V5Mn4Cu (P4/mmm), 6 GPa by v2-sregTM => density of states N(E) averaged over approximately EF ± 0.2 eV 0.529 states/eV per atom
Li2PtF6 (Fm-3m) by DFT-LDA => cell volume per atom 11.6 Å³ per atom; vs experimental value: Li2PtF6 (P21/c): volume 11.02 Å³/atom (diffraction)
ordered Y2PTe0.25Se0.75 (Imm2), 0.5 GPa by r2SCAN meta-GGA => maximum first-shell P–neighbour separation r_max 2.794 Å, relative volume change -0.593 %
Ca2Nb2O7 (C2/m) by DD-PBE0 => calculated band gap 6.83 eV; vs experimental value: Ca2Nb2O7 (phase not stated): band gap 4.3 eV (powder)
Ga2B3N3P2 (I-4m2), at 9 GPa by TM (remark: doubtful) => density of states N(E) averaged over approximately EF ± 0.2 eV 0.220 states/eV per atom
Ga2P2Se3Te3 (P2/m) by HSE06+D3(BJ) => cell volume per atom 22.0 Å³ per atom
Cu2ZrSe2Te (Imm2) by r2SCAN meta-GGA => E_f -0.60 eV/atom
Ni2AgSn2 (P3m1) by OFR2 => E_f -0.14 eV/atom
ZrIrAs (P4/nmm) by PET-OMat-S (machine-learned potential) => E_f -0.56 eV/atom
moganite (SiO2) by DFT (PBEsol) => direction-averaged hole mass mh (harmonic mean) 2.919 mₑ
Y3AlO6 (R3), 12 GPa by DFT (PBEsol) => lowest ω_opt(Γ) (< 0 if imaginary) 161.3 cm⁻¹, average ε∞ 4.297, n∞ (orientational average) 2.073, birefringence Δn (ne − no) -0.072
Cd5BeS3Te3 (Cm) by HSE06 hybrid DFT => calculated band gap 1.66 eV
Mg2Al2Se5 (P-3m1) by r2SCAN+D3(BJ) => cell volume per atom 22.9 Å³ per atom
MgCd5Se3Te3 (Pm) by SevenNet-0 (machine-learned potential) (remark: without LO-TO splitting) => top zone-centre optical mode 232 cm⁻¹
Mo2Co2Al (Immm) by HSE06 hybrid DFT (remark: doubtful: the reference from which the result counts may be unsound) => E_f 0.36 eV/atom
CeAs5 (P21/m), at 4.5 GPa by DFT (PBEsol) => net spin moment 0.03 μB/atom
Ru4FeGa5 (P4/mmm) by DFT (PBEsol) => E_f -0.27 eV/atom
Rb4NaLiB2P4 (Cm) by DFT (PBEsol) => direction-averaged hole mass mh (harmonic mean) 1.151 mₑ, median of the optical transition energies 4.024 eV
BAl4P4As (R3m) by HSE06 hybrid DFT => ρ 2.751 g cm⁻³, mean nearest-neighbour (NN) spacing 2.259 Å, unit-cell parameter a 3.770 Å, cell length c 46.72 Å, average nearest-neighbor distance at the 4-coordinate B site 2.186 Å
Nb5Mn4Ru (P4/mmm), +2% biaxial strain parallel to (001) by DFT (PBEsol) (remark: doubtful: the average over energy may be far from the value at the Fermi level itself, and can even change the other way) => density of states N(E) averaged over approximately EF ± 0.2 eV 0.568 states/eV per atom
ZrPtS3Se (Cm) by rev-vdW-DF2 => cell volume per atom 20.7 Å³ per atom
2H-YCuO2 (P6_3/mmc) by GW (G0W0 from HSE06) => calculated direct band gap 4.296 eV
In3S4 (Cmmm) by PET-MAD-S 1.6 (machine-learned potential) (remark: without LO-TO splitting) => top zone-centre optical mode 283 cm⁻¹
YWN3 (C2/c), at 2.5 GPa by DD-r2SCANH => calculated direct band gap 3.857 eV
ordered In0.75Al0.25As0.5Sb0.5 (P-4m2), uniaxial strain ε = +3.6% along [100] by B3PW91 => calculated direct band gap 0.594 eV
MgMn2Hg2Te5 (Imm2), lattice fixed to that of MgCd2Hg2Te5 by HSE06 hybrid DFT => net spin moment 1.00 μB/atom
KTlO (C2/m) by mBJ => direction-averaged hole mass mh (harmonic mean) 1.578 mₑ
In3AlP4 (R-3m), +3% uniaxial strain along [0001], other dimensions held by OFR2 (remark: doubtful) => density of states N(E) averaged over approximately EF ± 0.2 eV 0.508 states/eV per atom
NaAuCl4 (C2/c) by DFT (PBEsol) => me* 1.47 mₑ
ZnTl3AsSe4 (P1), -1% biaxial strain parallel to (001) by TM => calculated direct band gap 0.276 eV
Sr3Fe2SnO9 (P-3m1) by DFT (PBEsol) => E_f -2.11 eV/atom
Ni2Co3In3 (P-62m), on the lattice of Pd2Co3In3 by PBEsol+DMFT => max. long-lived d moment (PM state) 1.407 μB, largest instantaneous d-shell magnetic moment 1.778 μB, quasiparticle mass renormalization 4.903